formula & space group & case & experimental value & functional & remark & result \\
\hline
iron(II) selenide & Cmme, no. 67 & biaxial ε_∥ = +1%, (001) plane & - & rev-vdW-DF2 & - & theoretical bandgap 0.00 eV \\
Al6As5Sb & P3m1, no. 156 & biaxial ε_∥ = +1%, (0001) plane & - & DFT (PBE) & - & electron band mass 0.09 m0 \\
4H-silver & - & uniaxial strain ∥ [1-100]: -0.75% & - & SCC-DFTB (tight binding) & - & wavenumber of the lowest-lying optical phonon at the Brillouin zone centre (negative if imaginary) 31.60 1/cm \\
GaAl2BAs4 & Cm, no. 8 & - & - & SevenNet-l3i5 (machine-learned potential) & - & compression modulus 65 GPa \\
MoS2 & - & sheet, on the lattice of MoSe2 & - & r2SCAN meta-GGA & - & ionization energy 5.83 eV \\
Ru2N & R-3m, no. 166 & - & - & DFT-LDA & - & DOS within ~0.2 eV of E_F 0.966 states/eV per atom; mean Fermi velocity ⟨v_F⟩ 4.752 10⁵ m/s \\
Co4GeSi3 & R3, no. 146 & uniaxial strain ∥ [1-100]: -1% & - & DFT (PBE) & - & average transverse strain 0.285 % \\
AuAlSe2 & - & sheet & - & DFT (PBE) & - & theoretical smallest direct gap 0.727 eV \\
Ti3V3Al2C4 & P3m1, no. 156 & in the Ti3Ta3Al2C4 lattice & - & WC & - & theoretical bandgap 0.00 eV \\
GeSiO4 & Pc & +1% uniaxial strain along [010] & - & DFT (PBEsol) & - & volume 15.4 Å^3/atom \\
aluminum telluride & R3, no. 146 & - & Al2Te3 (phase not stated): band gap = 2.4 eV & MS2 & - & theoretical bandgap 0.99 eV \\
epsilon-iron monosilicide & P2_13, no. 198 & uniaxial strain ∥ [001]: +1.6% & unstrained FeSi (cubic FeSi (B20), P213): smallest direct gap = 0.07 eV (single crystal, 7 K, spectroscopic ellipsometry) & HSE06 hybrid DFT & doubtful: the step to a band edge, which was taken from another method's bands, may not hold here & theoretical smallest direct gap 1.424 eV \\
CoGe & Pm-3m & - & - & DFT (PBEsol) & - & volume 12.0 Å^3/atom \\
CoCu & P-6m2, no. 187 & uniaxial strain ∥ [11-20]: +1.6% & - & MEAM (force field) & - & volume 11.7 Å^3/atom \\
Ga2NP & P-3m1, no. 164 & - & - & r2SCAN+rVV10 & - & E_f 0.28 eV per atom \\
ZrS & P4/nmm & -2.25% biaxial strain in the (001) plane & unstrained ZrS (tetragonal, P4/nmm): a = 3.55, c = 6.31 Å & DFT-LDA & doubtful & c 5.513 Å; average distance from each atom to its closest neighbor 2.555 Å; distance from zirconium to the closest atom in its first coordination shell 2.555 Å; d_max from Zr to its first coordination shell 2.781 Å; strain perpendicular to the (001) plane 2.622 % \\
zirconium disulfide & Pca2_1, no. 29 & - & - & r2SCAN meta-GGA & - & energy difference ΔE with respect to the P42/nmc phase -133.9 meV atom⁻¹ \\
smithsonite (zinc carbonate) & R-3c, no. 167 & biaxial ε_∥ = +0.8%, (0001) plane & - & r2SCAN meta-GGA & - & strain perpendicular to the (0001) plane -0.794 % \\
tetragonal perovskite BTO & - & biaxial ε_∥ = +1.6%, (100) plane & - & PET-OMAD-S (machine-learned potential) & - & energy relative to the unstrained structure 4.073 meV atom⁻¹; average in-plane stress (tensile positive) 3.090 GPa \\
HgZnS2 & P3m1, no. 156 & - & - & DFT (PBEsol) & - & compression modulus 66 GPa \\
ScTaH2 & Pmmm, no. 47 & - & - & PET-MAD-S 1.6 (machine-learned potential) & - & VRH shear modulus G 66.95 GPa; Young's modulus (Voigt–Reuss–Hill average) 169.7 GPa; polycrystalline Poisson's ratio ν (Hill average) 0.268; aggregate compressional wave velocity V_P 5.019 km/s; polycrystalline transverse sound velocity 2.827 km/s; Debye temperature derived from elastic moduli 417.3 K \\
WMoN2 & P6_3/mmc, no. 194 & biaxial ε_∥ = -0.75%, (0001) plane & - & DFT (PBE) & - & volume 10.1 Å^3/atom \\
Mn3Rh2O8 & Cmce, no. 64 & - & - & PBE+U & - & cell parameter a 6.047 Å; b-axis lattice constant 13.37 Å; c 7.403 Å \\
Co2PtNi9 & P4/mmm & - & - & RPBE & - & net magnetization 0.79 μB/atom \\